| Crystal | Symmetry | Case | Functional | Result | experiment |
|---|---|---|---|---|---|
| Hf4B4BiS | P-6m2 | - | DFT (r2SCAN) | G 113 GPa; Young's modulus 279 GPa | - |
| Ta2ScN3 | R-3m | - | DFT (r2SCAN) | density 11.66 g/cm^3; energy relative to competing phases 40 meV atom⁻¹; cohesive energy Ec 7.38 eV per atom; electronic DOS g(EF) 0.02 per eV per atom | - |
| Rb3LuGe2O7 | P63/mmc | (11-20) surface | DFT (r2SCAN) | surface energy 0.93 J/m^2 | - |
| Ti7O9N2 | C2/m | - | r2SCAN, for the best-conducting or the mean polarisation | first plasmon energy Ep (best-conducting or mean polarisation) 2.12 eV | - |
| Zr8Re | C2/m | - | DFT (r2SCAN) | density 7.61 g/cm^3; energy relative to competing phases 28 meV atom⁻¹; cohesive energy Ec 5.92 eV per atom; electronic DOS g(EF) 0.87 per eV per atom | - |
| V5CN4 | P-6m2 | - | DFT (r2SCAN) | density 6.22 g/cm^3; energy relative to competing phases 89 meV atom⁻¹; cohesive energy Ec 6.13 eV per atom; electronic DOS g(EF) 0.32 per eV per atom | - |
| Fe2BaO4 | P21 | - | r2SCAN+U, from the elastic constants | polycrystalline longitudinal sound velocity 4.85 km s⁻¹; shear-wave speed in the polycrystal 2.48 km s⁻¹; θD from the elastic constants Cij 326 K | - |
| Pt3Te4 | R3m | - | r2SCAN+rVV10 | magnetic moment per atom 0.00 μB/atom | - |
| Cs6Ta5ReOCl4F30 | P1 | - | r2SCAN+rVV10 | ΔHf -3.24 eV per atom | - |
| Rb3As4OBr4Cl2F7 | P1 | (010) surface | DFT (r2SCAN) | surface energy 0.08 J/m^2 | - |
| WNpO6 | P4/nmm | - | r2SCAN+U | ΔHf -2.59 eV per atom | - |
| PbHf2B | P63/mmc | - | DFT (r2SCAN) | magnetic moment per atom 0.00 μB/atom | - |
| Ni4ZnO5 | C2/m | - | r2SCAN+U | average volume per atom 9.3 A^3/atom | - |
| Na2BeSe2 | Ibam | - | DD-RSH-CAM with spin-orbit coupling | calculated DD-RSH-CAM Eg(min. direct) − Eg(fundamental) 0.00 eV | - |
| ZnCo2O4 | Fd-3m | - | r2SCAN+U | ΔHf -1.44 eV per atom | - |
| TlOsOBr4 | C2/m | - | r2SCAN+rVV10 | average volume per atom 24.4 A^3/atom | - |
| CuGa2 | Fm-3m | - | DFT (r2SCAN) | magnetic moment per atom 0.00 μB/atom | - |
| tolovkite (IrSbS) | P213 | - | DD-r2SCANH with spin-orbit coupling | offset of the lowest direct gap above the band gap computed with DD-r²SCANH 0.14 eV | - |
| Mg3La5N7 | P63/mmc | - | DFT (r2SCAN) | density 5.75 g/cm^3; energy relative to competing phases 57 meV atom⁻¹; cohesive energy Ec 5.16 eV per atom | - |
| In2Y | I41/amd | - | DFT (r2SCAN) | G 34 GPa; Young's modulus 85 GPa | - |
| stishovite (SiO2) | - | carriers: electrons | full matrix elements in PBEsol, on HSE06's bands | μe from full e–ph matrix elements 390 cm²/(V s) | - |
| WSeS | P-6m2 | - | r2SCAN+rVV10 | average volume per atom 19.4 A^3/atom | - |
| MoTe2 | R-3m | - | r2SCAN+rVV10 | B0 38 GPa | MoTe2 (P63/mmc): bulk modulus 39.41 GPa (powder, synchrotron X-ray diffraction in a diamond anvil cell) |
| monoclinic Ti2La2O7 | - | - | r2SCANh | ΔHf -3.68 eV per atom | - |